Computed values

| Compound | Symmetry | Case | Method | Remark | Result | experimental value |
|---|---|---|---|---|---|---|
| SnGeSi6O16 | C2 | - | SevenNet-0 (machine-learned potential) | - | bulk elastic modulus 14 GPa | - |
| BaSrNb6O12 | R3m | - | AM05 | - | mean density of states in a window of roughly ±0.4 eV centred on EF 0.412 states/eV per atom | - |
| ordered Mg0.5Zn0.5O | Cm | neutral Zn vacancy defect, under +3% of biaxial strain in the (11-20) plane, 32-atom cell | PBEsol | - | net spin magnetisation per cell 2 μB; maximum local spin moment 0.253 μB | - |
| SnSSe | C2/m | two-dimensional structure, 1 layer | r2SCAN | - | theoretical minimum direct band gap 1.266 eV | - |
| rocksalt AlN | - | (110) face, 5.7 Å film | HSEsol | - | E_vac − E_VBM 5.4 eV | AlN (P63mc): ionisation energy = 9.5 eV (air-exposed epitaxial film, unchanged after sputter and anneal, synchrotron ARUPS) |
| GeF2 | P41212 | - | r²SCAN+rVV10 | - | E_f -2.2 eV per atom | GeF2 (P212121): formation enthalpy = -157.35 kcal/mol (298 K) |
| Li2Sn5 | P4/mbm | (100) face, 15.3 Å film | RPBE | - | mean density of states in a window of roughly ±0.2 eV centred on EF 0.414 states/eV per atom | - |
| Sn4As3 | R-3m | - | PET-MAD-S 1.6 (machine-learned potential) | - | atomic volume 26 Å³ per atom | volume = 24.76 Å³/atom (diffraction) |
| Sn2SeTe | R-3m | (11-20) surface, 8.7 Å film | PBEsol | - | conduction band minimum below the vacuum level 4.0 eV | - |
| monoclinic HfO2 | P21/c | (001) face, 10.3 Å film | LDA | - | E_vac − E_VBM 7.4 eV | - |
| Fe3Sn | Fm-3m | (110) surface, 6.3 Å film | r2SCAN | doubtful: it includes the strain energy of another functional's geometry | surface energy γ 1.3 J/m2 | - |
| MnCuIn4 | I422 | - | PBE | not the ground state | magnetization M 0.4 μB/atom | - |